First-principles data

r²SCANh predicts that As2 Cs1 K1 O4 (No. 5) has a computed band gap of 3.8 eV. hybrid DFT (HSE06) gives roquesite (copper indium disulfide) (under biaxial strain of -1% in the (100) plane) a computed band gap of 1.3 eV. Experimentally, unstrained CuInS2 (chalcopyrite, I-42d) has a band gap of 1.5 eV (298 K). GW (G0W0 from HSE06) predicts that Al1 Au3 Rh2 S6 (No. 12) has a computed band gap of 2.3 eV. HSEsol gives Cr2 V1 W1 (No. 225) a computed band gap of 0.0 eV. hybrid DFT (HSE06) predicts that Sn1 Ta1 Ti2 (No. 63) has a computed band gap of 0.0 eV. hybrid DFT (HSE06) gives C3 Ge2 Hf1 Si4 (No. 8) a computed band gap of 0.0 eV. r²SCAN+SOC gives Ca1 Cd3 La2 (No. 123) (using the CaLa₂Zn₃ cell parameters) a computed band gap of 0.0 eV. hybrid DFT (HSE06) gives Br1 Cl2 Cu2 Hg1 I1 (No. 1) (under biaxial strain of +1.6% in the (001) plane) a computed band gap of 1.7 eV. DFT (LDA) predicts that B5 P4 Sb1 (No. 44) has a computed band gap of 0.5 eV. hybrid DFT (HSE06) gives Ag1 Cu1 In1 (No. 107) (under biaxial strain of -3% in the (100) plane) a computed band gap of 0.0 eV. hybrid DFT (HSE06) predicts that Al1 Cl8 Cu2 Sc1 (No. 5) has a computed band gap of 4.2 eV. HSEsol gives Al1 Pd1 (No. 198) a computed band gap of 0.0 eV. mBEEF predicts that F6 Li1 Na1 Pd1 (No. 149) has a computed band gap of 2.9 eV. BLYP gives hexagonal gallium monophosphide (under biaxial strain of +1.5% in the (11-20) plane) a computed band gap of 0.8 eV. When GaP (P63mc) is measured, the band gap is 2.19 eV (nanostructure, film, 10 K, photoluminescence excitation). DD-r²SCANH gives Cd1 O3 Sr2 (No. 71) a computed band gap of 4.0 eV. DFT (LDA) predicts that arsenopyrite-type iridium dinitride (+1.5% strain along the [100] axis, no transverse cell relaxation) has a computed band gap of 0.4 eV. hybrid DFT (HSE06) predicts that F9 Lu2 Sc1 (No. 148) has a computed band gap of 8.5 eV. GW (G0W0 from r²SCAN) predicts that CsCaBrCl2 (P4/mbm) has a computed band gap of 7.8 eV. RS-DDH predicts that Cs2 Pb1 S4 Zn2 (No. 12) has a computed band gap of 2.7 eV. DFT (r2SCAN) gives Ir1 Ni3 Ru5 (No. 157) a computed band gap of 0.0 eV. TASK gives Hf1 Na2 O6 Te1 (No. 148) a computed band gap of 4.3 eV. TPSSh gives MgBe2S3 (Cc) a computed band gap of 3.9 eV. optB86b-vdW predicts that Al1 Pd2 (No. 36) (using the Au₂Al cell parameters) has a computed band gap of 0.0 eV. hybrid DFT (HSE06) predicts that ordered Cd₀.₅Hg₀.₅S (No. 115) (superlattice with a 1 + 1 repeat) has a computed band gap of 1.2 eV.